First-principles data

When Y2Sc2CAs2 in I4/mmm is calculated with rVV10, the volume is 20.7 Å³ per atom.

When Ga3BN2P2 in P-4m2 is calculated with r²SCAN, the elastic Debye temperature is 630.7 K.

We ran r²SCAN on Ge2MgS2Te in P3m1 and found that its elastic constant C11 is 79.30 GPa, its elastic constant C12 is 36.85 GPa, its elastic constant C13 is 7.16 GPa, its elastic constant C33 is 19.83 GPa and its elastic constant C44 is -3.22 GPa.

We ran r2SCAN+SOC on SnMg2Cs2Te4 in C2/m and found that its volume is 38.7 Å³ per atom.

When CoN in F-43m is calculated with HSE06, the density of states within about 0.2 eV of the Fermi level is 0.590 states/eV per atom and the mean Fermi velocity is 5.904 10⁵ m/s.

When bromellite (BeO) (+2% uniaxial deformation along [1-100]) is calculated with SG4, the energy relative to the unstrained cell is 3.154 meV/atom and the uniaxial stress, positive in tension is 7.647 GPa.

We ran r²SCAN on AlInMgTe4 in I-4 and found that its energy of formation is -0.68 eV per atom.

When GaFe3 in Immm (uniaxial strain ∥ [010]: +2%, transverse dimensions constant) is calculated with PET-OMat-S (machine-learned potential), the energy relative to the unstrained cell is 3.108 meV/atom and the uniaxial stress, positive in tension is 4.054 GPa.

When Cd4Te3O in P-43m is calculated with HSE06 (remark: doubtful: it includes the strain energy of another functional's geometry), the energy of mixing from CdTe and CdO in the F-43m structure is 124.7 meV/atom.

We ran r²SCAN on GaCdInZnSr in C2 and found that its volume is 23.7 Å³ per atom.

When Nb2MoN3 in Cm is calculated with PBEsol, the energy of formation is -1.07 eV per atom.

When TaAgCl6 in R-3 (pressurized to 1 GPa) is calculated with rev-vdW-DF2, the lowest optical phonon at the zone centre (negative if imaginary) is 48.01 cm⁻¹.

We ran HSE06 on In5PAs3Sb in Imm2 and found that its computed smallest direct gap is 0.360 eV.

When TiPt2Al in Fm-3m (on the lattice of TiCu2Al) is calculated with AM05, the density of states within about 0.2 eV of the Fermi level is 0.804 states/eV per atom and the mean Fermi velocity is 4.154 10⁵ m/s.

We ran LDA on ZnAuSr2 in R3m (remark: without LO-TO splitting) and found that its top optical phonon is 192 cm⁻¹.

When LiMgCa in I4mm is calculated with HSE06, the bulk modulus is 21 GPa.

When ordered Zn0.25Cd0.75S in Pm-3m is calculated with PBEsol, the volume is 18.9 Å³ per atom.

When famatinite-type Cu3AsSe4 ([110], [001] shear strain component = +3%) is calculated with PBEsol, the lowest optical phonon at the zone centre (negative if imaginary) is 61.45 cm⁻¹.

We ran PET-OMat-S (machine-learned potential) on SnInAg8Au2 in Cm and found that its transverse speed of sound in a polycrystal is 1.345 km/s and its elastic Debye temperature is 169.8 K.

We ran HSE06 on InHg2CuTeS3 in P1 (in the CuHg2GaTeS3 lattice) and found that its computed smallest direct gap is 0.774 eV.

We ran AM05+SOC on antiperovskite SnCa3O (-4.5% uniaxial deformation along [111]) and found that its energy relative to the unstrained cell is 18.58 meV/atom and its uniaxial stress, positive in tension is -5.982 GPa.

We ran LDA on CdCN2 in R-3m and found that its volume is 12.6 Å³ per atom. As measured, it has a volume of 13.10 Å³/atom (diffraction).

When CuCa4 in Pm-3m is calculated with r2SCAN-L, the density of states within about 0.2 eV of the Fermi level is 0.936 states/eV per atom.

We ran PBEsol on Pb4S2SeTe in Cm (remark: without LO-TO splitting) and found that its top optical phonon is 195 cm⁻¹.

We ran PBEsol on Cd2SrH6 in P-31m and found that its mean electronic relative permittivity is 5.602 and its long-wavelength refractive index (mean over directions) is 2.367.

When HfTi2V6Mn3 in Immm (-1.2% biaxial strain in the (001) plane) is calculated with r2SCAN+rVV10+SOC, the density of states within about 0.4 eV of the Fermi level is 0.976 states/eV per atom.

We ran SCAN on InZnPtTi in F-43m (in the TiNiZnIn lattice) and found that its density of states within about 0.2 eV of the Fermi level is 0.465 states/eV per atom and its mean Fermi velocity is 3.999 10⁵ m/s.

When Zn4Au2Rh in I4/mmm is calculated with HSE06 (remark: doubtful: it includes the strain energy of another functional's geometry), the energy of formation is -0.36 eV per atom.

When C5Sb4 in R3c is calculated with r²SCAN (remark: doubtful: it includes the strain energy of another functional's geometry), the energy of formation is 1.41 eV per atom.

We ran GLLB-SC on Li4NCl in R-3m and found that its computed smallest direct gap is 4.254 eV.

When GaAgGeS4 in I-4 is calculated with PBEsol, the volume is 21.9 Å³ per atom.

We ran rSCAN on IrPbCsH6 in P3m1 (remark: doubtful: it includes the strain energy of another functional's geometry) and found that its energy of formation is -0.21 eV per atom.